First-principles data

When rhombohedral CsNbCl6 (#148) (at 2 GPa) is calculated with DFT-HSE06, the calculated smallest direct gap is 3.480 eV.
We ran r2SCAN-L on trigonal In2S (#164) and found that its volume is 26 Å³/atom.
In experiments on unstrained BiVO4 (I41/amd), the highest zone-centre phonon is 858 cm⁻¹ (Raman). When tetragonal zircon BiVO4 (I41/amd) (-0.8% uniaxial strain along [100]) is calculated with PBE0 (remark: without LO-TO splitting), the highest zone-center phonon frequency is 910 cm-1.
When rhombohedral TiTa4 (#166) is calculated with DFT-r2SCAN, the lattice constant a is 4.661 Å, the lattice constant c is 14.21 Å, the density is 14.38 g/cm³ and the mean distance to the nearest neighbour is 2.810 Å.
When unstrained WSi2 (I4/mmm) is measured, the volume is 13.48 Å³/atom (diffraction). When hexagonal WSi2 (+1.6% uniaxial strain along [11-20]) is calculated with DFT-r2SCAN, the volume is 13 Å³/atom.
We ran r2SCAN+D3(BJ) on TiVS4 (P2/m) (on the lattice of HfVS4) (remark: without LO-TO splitting) and found that its highest zone-center phonon frequency is 350 cm-1.
When BaAg2AuZn (I4mm) is calculated with PET-MAD-S 1.6 (machine-learned potential), the volume is 24 Å³/atom.
Experimentally, unstrained SnTe (Fm-3m) has a band gap of 0.18 eV. We ran DFT-HSE06 on SnTe (Pnma) (-1% biaxial strain in the (100) plane) and found that its calculated band gap is 0.3 eV.